Calculated properties

MACE-MPA-0 (machine-learned potential) run on LaCeO2Te [I4mm] finished: G_H = 39.50 GPa, Hill-averaged Young's modulus = 98.20 GPa, elastic stiffness constant C11 = 135.6 GPa, elastic stiffness constant C12 = 30.55 GPa, elastic stiffness constant C13 = 34.59 GPa, elastic stiffness constant C33 = 105.4 GPa
SevenNet-0 (machine-learned potential) run on TiCoNi2Al2 [P3m1] finished: G_H = 41.27 GPa, Hill-averaged Young's modulus = 114.8 GPa, elastic stiffness constant C11 = 249.8 GPa, elastic stiffness constant C12 = 153.5 GPa, elastic stiffness constant C13 = 122.9 GPa, elastic stiffness constant C33 = 273.5 GPa
EAM (force field) run on CoCu2 [C2/m] finished: G_H = 56.80 GPa, Hill-averaged Young's modulus = 148.9 GPa, Poisson's ratio from the Hill-averaged bulk and shear moduli = 0.310, speed of sound (longitudinal, polycrystalline) = 4.822 km/s, S-wave velocity of the polycrystalline material = 2.529 km/s, elastic Debye temperature θ_D = 372.1 K
PET-OMat-S (machine-learned potential) run on Pt6Ag5Au [I4/mmm] finished: G_H = 39.15 GPa, Hill-averaged Young's modulus = 107.7 GPa, highest zone-center phonon frequency of the computed cell = 172.4 cm^-1, energy of mixing ΔE_mix (reference states: PtAu and PtAg, both in space group P4/mmm) = -15.00 meV/atom
PET-OMat-S (machine-learned potential) run on TaSiC2 [P63mc] finished: G_H = 82.34 GPa, Hill-averaged Young's modulus = 215.8 GPa, elastic stiffness constant C11 = 342.4 GPa, elastic stiffness constant C12 = 122.2 GPa, elastic stiffness constant C13 = 90.71 GPa, elastic stiffness constant C33 = 419.9 GPa
PET-MAD-S 1.6 (machine-learned potential) run on Sc2AlGaN4 [Cm] finished: G_H = 143.9 GPa, Hill-averaged Young's modulus = 350.9 GPa, highest zone-center phonon frequency of the computed cell = 706.1 cm^-1, energy of mixing ΔE_mix (reference states: ScAlN2 and ScGaN2, both in space group C2/m) = 3.011 meV/atom, Poisson's ratio from the Hill-averaged bulk and shear moduli = 0.220, speed of sound (longitudinal, polycrystalline) = 8.977 km/s
AM05 run on Si finished: G_H = 62.16 GPa, Hill-averaged Young's modulus = 152.5 GPa, elastic stiffness constant C11 = 156.4 GPa, elastic stiffness constant C12 = 61.10 GPa, elastic stiffness constant C44 = 74.26 GPa, Poisson's ratio from the Hill-averaged bulk and shear moduli = 0.226 [measured: shear modulus = 66.5 GPa, Young's modulus = 179 GPa (single crystal, 298 K, whisker), C11 = 165.6 GPa (300 K), C12 = 64 GPa (single crystal, 300 K), C44 = 79.6 GPa (cubic, single crystal, 298 K), Poisson's ratio = 0.23 (substrate)]
PBEsol run on cubic perovskite CaSnO3 finished: G_H = 87.13 GPa, Hill-averaged Young's modulus = 221.6 GPa, elastic stiffness constant C11 = 320.7 GPa, elastic stiffness constant C12 = 81.96 GPa, elastic stiffness constant C44 = 70.44 GPa, Poisson's ratio from the Hill-averaged bulk and shear moduli = 0.271 [measured: CaSnO3 (Pnma): shear modulus = 89.3 GPa (powder, ultrasonic interferometry)]
PBE run on ScInAl2N4 [Pm] finished: G_H = 73.55 GPa, Hill-averaged Young's modulus = 190.4 GPa, highest zone-center phonon frequency of the computed cell = 689.0 cm^-1
PBE run on HfGeN2O [Cc] finished: G_H = 32.65 GPa, Hill-averaged Young's modulus = 87.45 GPa, Poisson's ratio from the Hill-averaged bulk and shear moduli = 0.339, speed of sound (longitudinal, polycrystalline) = 4.892 km/s, S-wave velocity of the polycrystalline material = 2.412 km/s
PET-OMAD-S (machine-learned potential) run on WMo6 [C2/m] finished: G_H = 96.44 GPa, Hill-averaged Young's modulus = 258.0 GPa, Poisson's ratio from the Hill-averaged bulk and shear moduli = 0.338, speed of sound (longitudinal, polycrystalline) = 5.795 km/s, S-wave velocity of the polycrystalline material = 2.870 km/s, elastic Debye temperature θ_D = 385.6 K
PET-OMat-S (machine-learned potential) run on Au2Cu5 [C2/m] finished: G_H = 24.74 GPa, Hill-averaged Young's modulus = 69.95 GPa